tetragonal Cd3Cu3P4 [P-42m, no. 111]
functional: DFT-LDA
near-Fermi-level density of states (DOS, window half-width ≈ 0.2 eV): 0.461 states/eV per atom

Al3As2Sb [I-4m2]
functional: PET-MAD-S 1.6 (machine-learned potential)
remark: without LO-TO splitting
top zone-centre optical mode: 368 cm⁻¹

CdCl2, 2D sheet
functional: revTPSS
minimum optical phonon frequency ω_min at the Γ point (imaginary modes negative): 124.4 cm⁻¹

orthorhombic AsNbO10Ta2 [Amm2, no. 38], +3% biaxial strain parallel to (001)
functional: HSE06@PBE
calculated direct gap Eg,dir: 4.516 eV

AlSb, lattice fixed to that of GaSb
functional: MACE-MPA-0 (machine-learned potential)
VRH shear modulus G: 25.05 GPa
VRH Young's modulus: 65.16 GPa
single-crystal elastic constant C11: 77.09 GPa
single-crystal elastic constant C12: 43.19 GPa
single-crystal elastic constant C44: 32.55 GPa
Hill-averaged Poisson ratio: 0.301
measured: unstrained AlSb (F-43m): shear modulus 31.9 GPa, Young's modulus 83 GPa (polycrystal, 298 K), C12 43.4 GPa, Poisson's ratio 0.268 (isotropic average of measured elastic constants); unstrained AlSb (ZnS type, F-43m): C11 89.4 GPa (single crystal, adiabatic); unstrained AlSb (sphalerite, F-43m): C44 41.55 GPa (300 K, ultrasonic wave propagation)

tetragonal K2NbO6Ta [P4/mmm, no. 123], [001], [100] shear strain component = +3.6%
functional: PBEsol0
calculated band gap Eg: 3.55 eV
measured: unstrained KTa0.5Nb0.5O3 (alloy): band gap 3.6 eV

NaNbO2S [P4/mmm]
functional: GGA-PBEsol
remark: without LO-TO splitting
top zone-centre optical mode: 440 cm⁻¹

MgZn3O4 [Cc]
functional: SevenNet-0 (machine-learned potential)
E_rel (reference: Cm ordering, 42% unlike pairs): 0.392 meV/atom